First-principles data

Formula; Space group; Case; Functional; Remark; Highest phonon wavenumber at q = 0 (without LO–TO splitting) [1/cm]; experiment
cubic strontium titanium oxide; -; +2.4% biaxial strain in the (110) plane, other dimensions held; DFT (PBEsol); without LO-TO splitting; 501; unstrained SrTiO3 (cubic perovskite, Pm-3m): highest zone-centre phonon = 544 cm⁻¹ (single crystal, 300 K, infrared ellipsometry)
YScIn2N4; R-3m; -4.5% uniaxial strain along [11-20], other dimensions held; DFT (PBEsol); without LO-TO splitting; 618; -
SnWO5; I4mm; -; CHGNet 0.3.0 (machine-learned potential); without LO-TO splitting; 930; -
MgSn₃O₄; #8; -1.2% uniaxial strain along [001]; PBE+D3(BJ); without LO-TO splitting; 566; -
Ba₂TiPbO₆; #225; -; DFT (PBEsol); without LO-TO splitting; 721; -
ordered Sn₀.₂Ge₀.₈Te; #139; -; MACE-MPA-0 (machine-learned potential); without LO-TO splitting; 146; -
Pd4GeTi; P-6m2; -; SevenNet-l3i5 (machine-learned potential); without LO-TO splitting; 220; -
Sr2PH; P3m1; -; vdW-DF-cx; without LO-TO splitting; 806; -
CoMg5O6; P3m1; -; rigid-ion Morse (force field); without LO-TO splitting; 684; -
ordered Cd₀.₅Zn₀.₅O; #156; -3% uniaxial strain along [0001]; DFT (PBEsol); without LO-TO splitting; 546; -
Ta₂PtCu; #123; -; SevenNet-l3i5 (machine-learned potential); without LO-TO splitting; 182; -
SnO2; P6222; -; DFT (PBE); without LO-TO splitting; 853; SnO2 (rutile, P42/mnm): highest zone-centre phonon = 779.5 cm⁻¹ (powder, 80 K, Raman spectroscopy)
tetragonal PbTiO3; P4mm; -0.5% biaxial strain in the (110) plane; DFT (PBEsol); without LO-TO splitting; 647; unstrained PbTiO3 (tetragonal perovskite, P4mm): highest zone-centre phonon = 626.8 cm⁻¹ (ceramic, 300 K, unpolarised Raman)
trisodium arsenide; #194; -; PBEsol+D4; without LO-TO splitting; 214; -
cubic SrHfO3; Pm-3m; -; DFT (PBEsol); "doubtful; without LO-TO splitting"; 597; -
ordered Mg₀.₅Zn₀.₅Se; #156; -; MACE-MPA-0 (machine-learned potential); without LO-TO splitting; 272; -
tungsten disulphide; #194; +3.6% biaxial strain in the (0001) plane, other dimensions held; PBE+D3(BJ); without LO-TO splitting; 420; WS2 (P63/mmc): highest zone-centre phonon = 438 cm⁻¹ (at 300 K, by infrared reflectance, on a pressed pellet)
HfNbCr₂Mo₄; #123; -; DFT (PBEsol); without LO-TO splitting; 282; -
LaBiAl₂O₆; #155; -; DFT (PBE); without LO-TO splitting; 709; -
GaAl3N4; P-4m2; -3.6% biaxial strain in the (110) plane, other dimensions held; DFT (r2SCAN); without LO-TO splitting; 899; -
ScGaAl₂O₆; #164; on the lattice of ScInAl2O6; DFT (PBE); without LO-TO splitting; 693; -
rock-salt ZnO; Fm-3m; -1% biaxial strain in the (001) plane; r2SCAN+D3(BJ)-ATM; without LO-TO splitting; 280; unstrained ZnO (P63mc): highest zone-centre phonon = 551.7 cm⁻¹ (single crystal, 10 K, inelastic neutron scattering)
ordered In₀.₅Ga₀.₅Se₀.₅Te₀.₅; #187; +1.2% uniaxial strain along [11-20]; PBE+D3(BJ); without LO-TO splitting; 275; -
K2TiAs2; Ibam; -; DFT (r2SCAN); without LO-TO splitting; 377; -